## trigonal Ga4Al2N5P (space group P3m1)
MACE-MPA-0 (machine-learned potential) results
volume: 12.7 Å³/atom

## hexagonal SiO2 (space group P6222)
GW (G₀W₀@PBE) results
theoretical band gap: 8.71 eV
experimental value: SiO2 (amorphous, fused silica): band gap = 8.9 eV

## rhombohedral Li2BiNbO6 (space group R-3)
MACE-MPA-0+D3(BJ) (machine-learned potential) results
bulk modulus: 127 GPa

## zincblende HgTe, ε_[001] = +0.8%, uniaxial
MACE-MPA-0+D3(BJ) (machine-learned potential) results
lowest optical phonon at the zone centre (negative if imaginary): 105.1 cm⁻¹

## VCrO3 (space group R32)
PBE results
remark: not the ground state
formation energy: -2.06 eV/atom

## Mg3Zn2S5 (space group Immm)
PBE results
remark: doubtful
hole mass (harmonic mean over directions): 0.544 m_e

## Li2BiSbO6 (space group R3), +1.6% biaxial strain in the (0001) plane
PW91 results
theoretical smallest direct gap: 1.806 eV

## tetragonal HfSiSe4 (space group P-4m2)
PBEsol results
theoretical band gap: 0.00 eV

## rutile WO2, ε_biax = -1.2% in the (001) plane
PET-OMAD-S (machine-learned potential) results
volume: 10.8 Å³/atom
experimental value: unstrained WO2 (P21/c): volume = 11.09 Å³/atom (diffraction)

## orthorhombic Lu2Ni3Ge5 (space group Ibam)
PBE results
lattice constant a: 9.745 Å
lattice constant b: 11.44 Å
lattice constant c: 5.845 Å

## orthorhombic Ga4P2AsSb (space group Pmm2), biaxially strained by +2% in the (100) plane, cell otherwise fixed
SevenNet-0+D3(BJ) (machine-learned potential) results
energy relative to the unstrained cell: 8.683 meV/atom
mean in-plane stress, positive in tension: 2.964 GPa

## SnSc2Te4 (space group R-3m)
rev-vdW-DF2 results
remark: doubtful
electron effective mass: 1.30 m_e

## TaC (space group P63/mmc)
rVV10 results
volume: 13.4 Å³/atom
experimental value: TaC (Fm-3m): volume = 11.04 Å³/atom (diffraction)

## tetragonal ThPt2Si2 (space group P4/nmm)
r2SCAN results
volume: 17.9 Å³/atom

## monoclinic Mg2CdZnS4 (space group Cm)
LDA results
volume: 21.9 Å³/atom

## Sb2Se3 (space group Pnma), -2% biaxial strain in the (100) plane
PBE+D3(BJ) results
remark: doubtful: the k-points may have missed a band edge, or a crossing of bands
theoretical band gap: 0.60 eV
experimental value: unstrained Sb2Se3 (Pnma): band gap = 1.16 eV (indirect, optical absorption threshold)

## orthorhombic Cs2MnO2 (space group Ibam)
PBE+U results
volume: 24.9 Å³/atom

## tetragonal Au2ZnGeS4 (space group I-42m), lattice fixed to that of Au2ZnSnS4
PBE0 results
theoretical band gap: 1.04 eV

## tetragonal Al5P3As2 (space group I-4m2)
PBEsol results
lowest optical phonon at the zone centre (negative if imaginary): 75.58 cm⁻¹
mean electronic relative permittivity: 8.818
long-wavelength refractive index (mean over directions): 2.970

## cubic Ag2SeBr6 (space group Fm-3m)
HSEsol results
theoretical band gap: 2.10 eV

## orthorhombic Al3As2Sb (space group Imm2)
PBEsol results
shear modulus (Hill average): 35.24 GPa
Young's modulus (Hill average): 89.55 GPa
Poisson's ratio (Hill average): 0.271
Vickers hardness (empirical estimate): 5.322 GPa
longitudinal speed of sound in a polycrystal: 5.348 km/s

## rock-salt RbBr (space group Fm-3m)
PBE+SOC results
theoretical smallest direct gap: 4.214 eV
experimental value: band gap = 7.7 eV (single crystal)

## In2SbAsSeTe5 (space group Pm)
PBE+D3(BJ) results
lattice constant a: 7.187 Å
lattice constant b: 4.166 Å
lattice constant c: 9.883 Å
density: 6.620 g/cm³
mean distance to the nearest neighbour: 2.890 Å
β of the conventional cell: 104.2 °

## rhombohedral Ni3In2PBr (space group R3m), ε_biax = +1% in the (0001) plane
PBEsol results
density of states within about 0.2 eV of the Fermi level: 0.458 states/eV per atom
energy relative to the unstrained cell: 1.306 meV/atom
mean in-plane stress, positive in tension: 1.413 GPa